Q: What does SevenNet-l3i5 (machine-learned potential) give for cubic CoGaMnRh [F-43m]?
A: The formation enthalpy is -0.36 eV atom⁻¹.

Q: What does MACE-MPA-0 (machine-learned potential) give for CuCNS [P63mc]?
A: The formation enthalpy is 0.09 eV atom⁻¹.

Q: What does DFT (PBEsol) give for tetragonal FeMnNi4Pt2 [P-4m2] ((2+2) SL)?
A: The formation enthalpy is -0.15 eV atom⁻¹.

Task: estimate the DFT (r2SCAN) result for cubic CoTi [Pm-3m].
Answer: formation enthalpy -0.43 eV atom⁻¹
Measurements on it find a formation enthalpy of -82.6 kJ/mol (298 K, direct synthesis calorimetry).

Task: estimate the MACE-MPA-0 (machine-learned potential) result for tetragonal V4W [I4/m].
Answer: formation enthalpy -0.04 eV atom⁻¹

Task: estimate the DFT (PBEsol) result for tetragonal Cl5Rb2Ti [P4/mmm].
Answer: formation enthalpy -1.89 eV atom⁻¹

Task: estimate the DFT (r2SCAN) result for Sc3BiSbTe [P2/m] (1 + 1 superlattice).
Answer: formation enthalpy -1.12 eV atom⁻¹

Q: What does DFT (r2SCAN) give for orthorhombic AgIn [Pnma]?
A: The formation enthalpy is -0.02 eV atom⁻¹.

Task: estimate the PET-MAD-S 1.6 (machine-learned potential) result for hexagonal CuP2Zr2 [P63/mmc].
Answer: formation enthalpy -1.20 eV atom⁻¹

Task: estimate the hybrid DFT (HSE06) result for RbInAsH [P63mc].
Answer: formation enthalpy -0.40 eV atom⁻¹

Q: What does r2SCAN+rVV10 give for orthorhombic NiPd2PtSi2 [Pmm2] ((3+3) SL)?
A: The formation enthalpy is -0.65 eV atom⁻¹.

Task: estimate the RPA@PBEsol result for Mn2Co4SiGe [P4/mmm] (1 + 1 superlattice) (remark: doubtful: it includes the strain energy of another functional's geometry).
Answer: formation enthalpy -0.31 eV atom⁻¹

Task: estimate the DFT (r2SCAN) result for trigonal BeCa2H2MgSb2 [P3m1] ((2+2) SL).
Answer: formation enthalpy -0.64 eV atom⁻¹

Task: estimate the r2SCAN+rVV10 result for monoclinic ordered SnCdSe0.5S0.5Te [Pm].
Answer: formation enthalpy -0.43 eV atom⁻¹

Task: estimate the optB88-vdW result for InAl2NAs2 [P3m1] (remark: doubtful: it includes the strain energy of another functional's geometry).
Answer: formation enthalpy -0.41 eV atom⁻¹

Q: What does hybrid DFT (HSE06) give for monoclinic CdPb2S4Sn [P2/m] (remark: doubtful: it includes the strain energy of another functional's geometry)?
A: The formation enthalpy is -0.49 eV atom⁻¹.

Task: estimate the vdW-DF2 result for trigonal SeSnTeZn [P3m1] (remark: doubtful: it includes the strain energy of another functional's geometry).
Answer: formation enthalpy -0.30 eV atom⁻¹

Q: What does mBEEF give for tetragonal Cu3MnNi2Pd2 [P4mm] ((1+1) SL) (remark: doubtful: it includes the strain energy of another functional's geometry)?
A: The formation enthalpy is -0.11 eV atom⁻¹.

Q: What does MACE-MPA-0 (machine-learned potential) give for tetragonal Al2Co2FeHfIr2 [P-4m2]?
A: The formation enthalpy is -0.59 eV atom⁻¹.

Task: estimate the DFT (r2SCAN) result for monoclinic CHfSiZr [Pm].
Answer: formation enthalpy -0.88 eV atom⁻¹

Task: estimate the vdW-DF-cx result for rhombohedral ordered Ta0.5Nb0.5 [R-3m] (remark: doubtful: it includes the strain energy of another functional's geometry).
Answer: formation enthalpy 0.15 eV atom⁻¹

Task: estimate the DFT (PBEsol) result for monoclinic C3N6ScY [Cm] ((1+1) SL).
Answer: formation enthalpy -0.81 eV atom⁻¹

Task: estimate the DFT (r2SCAN) result for NaLiPbGeCl6 [R3].
Answer: formation enthalpy -1.48 eV atom⁻¹

Q: What does RPA@r2SCAN give for TaZn3 [P-6m2]?
A: The formation enthalpy is 0.05 eV atom⁻¹.

Q: What does PET-OMat-S (machine-learned potential) give for orthorhombic CoIrTa [Pmmm] ((1+1) SL)?
A: The formation enthalpy is -0.43 eV atom⁻¹.

Q: What does DFT (PBEsol) give for BaSrMg2Co2Ga4 [P4/mmm] (2 + 2 superlattice)?
A: The formation enthalpy is -0.29 eV atom⁻¹.

Task: estimate the rVV10 result for trigonal MoS2Te2Ti [P3m1].
Answer: formation enthalpy -0.72 eV atom⁻¹

Q: What does DFT (r2SCAN) give for hexagonal ordered HfRuSi0.5Ge0.5 [P-6m2] ((1+1) SL)?
A: The formation enthalpy is -0.65 eV atom⁻¹.

Task: estimate the DFT (r2SCAN) result for Co3Al [Fm-3m].
Answer: formation enthalpy -0.26 eV atom⁻¹

Q: What does hybrid DFT (HSE06) give for trigonal Ni2S6Te [P-31m] (remark: doubtful: it includes the strain energy of another functional's geometry)?
A: The formation enthalpy is 0.05 eV atom⁻¹.

Task: estimate the DFT (r2SCAN) result for monoclinic Ag2AlO4Sc [P2/m] ((1+1) SL).
Answer: formation enthalpy -2.30 eV atom⁻¹

Task: estimate the DFT (r2SCAN) result for monoclinic ordered YSi1.5Ge1.5 [C2/m] ((2+2) SL).
Answer: formation enthalpy -0.41 eV atom⁻¹